Computed values

Sn3Pb (I-42d) by PBEsol -> energy of formation 0.02 eV per atom
rhombohedral CaCrH$_6$ (No. 148) by PBEsol+DMFT -> theoretical band gap 0.00 eV
C18H12AgS12 (P-1) by HSE06+D3(BJ) -> theoretical band gap 0.00 eV
orthorhombic FeNi (No. 51) by PBEsol -> net moment 1.58 μB per atom [experiment: Fe0.5Ni0.5 (alloy, Fm-3m): saturation moment per atom = 1.69 μB (experimental value quoted from Swartzendruber et al.)]
pyrite-type iridium oxide, at 10 GPa by PBEsol -> density of states within about 0.4 eV of the Fermi level 0.596 states/eV per atom
trigonal C$_2$TaTi$_3$Tl$_2$ (No. 156) by HSE06 -> volume 15.1 Å³ per atom
tetragonal Ni$_5$Ta (No. 123) by PBEsol+SOC -> net moment 0.15 μB per atom
tetragonal Cu$_2$GeV (No. 139), uniaxial strain ε = -1% along [110] by r2SCAN -> density of states within about 0.2 eV of the Fermi level 0.832 states/eV per atom, mean Fermi velocity 3.451 10⁵ m/s, energy relative to the unstrained cell 1.188 meV/atom, uniaxial stress, positive in tension -2.745 GPa
hexagonal Ba$_3$BiNa$_3$P$_2$ (No. 189), at 3 GPa by WC -> theoretical smallest direct gap 0.661 eV
orthorhombic KNaO$_6$Ta$_2$ (No. 38), -1.5% biaxial strain parallel to (100) by SevenNet-0 (machine-learned potential) -> volume 12.6 Å³ per atom
orthorhombic tin monoxide (SnO) (No. 62), constrained to the PbO lattice by r²SCAN+rVV10 -> bulk modulus 22 GPa [experiment: SnO (P4/nmm): bulk modulus = 35 GPa (powder, energy-dispersive X-ray diffraction under pressure)]
hexagonal AlCd$_4$GaPd$_2$ (No. 187), -1.2% biaxial strain parallel to (0001) by r²SCAN+rVV10 -> density of states within about 0.2 eV of the Fermi level 0.200 states/eV per atom
rhombohedral As$_3$Ga$_6$InN$_4$ (No. 160), +1% biaxial strain parallel to (0001) by HSE12s -> volume 16.6 Å³ per atom
tetragonal LiMg$_2$Sc$_2$ (No. 139), +3% biaxial strain parallel to (100) by LAK (remark: doubtful: the average over energy may be far from the value at the Fermi level itself, and can even change the other way) -> density of states within about 0.2 eV of the Fermi level 0.834 states/eV per atom
trigonal Al$_2$B$_2$Nb$_3$W (No. 156) by PET-OMat-S (machine-learned potential) -> shear modulus (Hill average) 96.00 GPa, Young's modulus (Hill average) 239.5 GPa, elastic constant C11 262.0 GPa, elastic constant C12 98.80 GPa, elastic constant C13 107.8 GPa, elastic constant C33 270.9 GPa
tetragonal Cd$_2$GaLiS$_4$ (No. 82), (001) in-plane biaxial strain of +4.5%, no out-of-plane cell relaxation by HSEsol -> theoretical smallest direct gap 2.487 eV
YAB (Al$_3$B$_4$O$_{12}$Y) by HLE17 (remark: doubtful) -> hole mass (harmonic mean over directions) 8.535 m_e
HgInAs (C2/m), +2.4% uniaxial strain along [001] by MACE-MPA-0 (machine-learned potential) (remark: doubtful) -> energy relative to the unstrained cell 0.900 meV/atom, uniaxial stress, positive in tension 0.426 GPa
tetragonal Au$_5$Co$_4$ (No. 139), spin-paired calculation by LDA (VWN) (remark: doubtful: it includes the strain energy of another functional's geometry) -> energy relative to the ferromagnetic start 305.0 meV per Co atom
Hf8Pd4As3P (Cm) by r2SCAN -> density of states within about 0.4 eV of the Fermi level 0.530 states/eV per atom
rhombohedral BiCsSSe (No. 160) by r²SCAN+SOC -> volume 32.6 Å³ per atom
tetragonal GaPt$_6$Ta (No. 123) by optB88-vdW -> density of states within about 0.2 eV of the Fermi level 0.198 states/eV per atom
TiAl2 (Cmmm), +6.75% shear strain between [001] and [010] by v2-sregTM -> density of states within about 0.2 eV of the Fermi level 0.448 states/eV per atom
tetragonal Pt$_8$Ti (No. 139), uniaxial strain ε = -0.5% along [001] by PET-OMat-S (machine-learned potential) -> volume 15.4 Å³ per atom [experiment: unstrained Pt8Ti (I4/mmm): volume = 14.96 Å³/atom (diffraction)]